DFT results

compound & symmetry & functional & average volume per atom [Å³/atom] & experiment \\
\hline
orthorhombic PdSi & - & r2SCAN meta-GGA & 14.8 & volume = 14.51 Å³/atom (diffraction) \\
AuBiCeCaO$_{6}$ & Pm & r2SCAN meta-GGA & 14.3 & - \\
ScGeO$_{5}$B & P$\bar{1}$ & r2SCAN meta-GGA & 11.6 & - \\
LaBiSbO6 & P21/c & r²SCAN+rVV10 & 13.9 & - \\
VSI & C2/m & r²SCAN+rVV10 & 24.5 & - \\
Ir$_{2}$O$_{3}$F & P2/m & r2SCAN meta-GGA & 12.2 & - \\
Al$_{2}$Fe$_{4}$MgSi & P4/mmm & r2SCAN meta-GGA & 12.9 & - \\
BaCr2SnS5 & P-1 & r2SCAN meta-GGA & 23.6 & - \\
Ni$_{2}$OH$_{2}$ & Cmm2 & r²SCAN+rVV10 & 7.9 & - \\
AlNbZr & Pmmm & r2SCAN meta-GGA & 18.8 & - \\
MoSnN & P$\bar{1}$ & r²SCAN+rVV10 & 19.2 & - \\
HgMg$_{2}$O$_{3}$ & P$\bar{3}$m1 & r²SCAN+rVV10 & 11.8 & - \\